Sr₃ZnO₄ in Amm2, orthorhombic
functional: DFT (LDA)
CBM effective mass: 0.38 m0

VMnCo₄Ga₂ in R3̄m, rhombohedral, R3̄m configuration, 50% heteroatomic pairs
functional: DFT-r2SCAN
computed bandgap: 0.00 eV

Ta2VSnSe8 in P3m1
functional: DFT (LDA)
density of electronic states g(E) within roughly 0.4 eV on either side of the Fermi level: 0.534 states/eV per atom
degree of spin polarisation around EF: 24.34 %
maximum site-projected spin moment: 1.113 μB

Ta₂TiCo₉ in R3m, rhombohedral
functional: EAM (force field)
minimum optical phonon frequency ω_min at the Γ point (imaginary modes negative): 95.11 cm-1

hexagonal tricobalt nitride
functional: DFT (LDA)
density of electronic states g(E) within roughly 0.2 eV on either side of the Fermi level: 1.224 states/eV per atom
degree of spin polarisation around EF: -38.09 %
maximum site-projected spin moment: 0.733 μB

A15 triniobium aluminide in Pm3̄n, cubic
functional: AM05
ΔEf: -0.18 eV atom⁻¹
experimental value: formation enthalpy = -77 kJ/mol, or -0.2 eV/atom (powder, 298 K, Knudsen effusion vapour pressure)

Pd4AuCuSn2 in Pmmm, -4.5% biaxial strain in the (001) plane
functional: DFT-r2SCAN
unit cell dimension a: 3.769 Å
lattice parameter b: 3.822 Å
c: 8.721 Å
mass density: 12.21 g/cc
⟨dNN⟩: 2.691 Å
shortest center-to-vertex distance in the Sn coordination polyhedron: 2.698 Å

Pd3Ga in P63/mmc, on the lattice of Pd3Al
functional: LDA+SOC
density of electronic states g(E) within roughly 0.2 eV on either side of the Fermi level: 0.871 states/eV per atom

Ba₃OS₂ in P3̄m1, trigonal, P3m1 configuration, 33% heteroatomic pairs
functional: DFT-r2SCAN
total energy minus that of the P3̄m1 configuration in which 33% of pairs are unlike: 0.000 meV per atom

Ir8Ni3 in C2/m, at 7.5 GPa
functional: DFT-PBEsol
density of electronic states g(E) within roughly 0.4 eV on either side of the Fermi level: 1.141 states/eV per atom

rhombohedral potassium niobate in R3m, rhombohedral, [112̄0]–[11̄00] shear strain: +0.75%
functional: DSH
computed bandgap: 4.90 eV

Pd₃Ni₂ in C2/c, monoclinic, ferromagnetic
functional: DFT-HSE06
remark: doubtful: it includes the strain energy of another functional's geometry
ΔEf: -0.22 eV atom⁻¹